Computed values

At the LAK level, rock-salt SrS (Fm-3m) (-0.5% uniaxial strain along [001]) shows a volume of 28 Å³/atom. In experiments on unstrained SrS (Fm-3m), the volume is 27.27 Å³/atom (diffraction).
According to revPBE+D3(BJ), CdTe (ε_biax = -1.5% in the (001) plane) has a volume of 34 Å³/atom. As measured, unstrained CdTe (F-43m) has a volume of 34.01 Å³/atom (diffraction).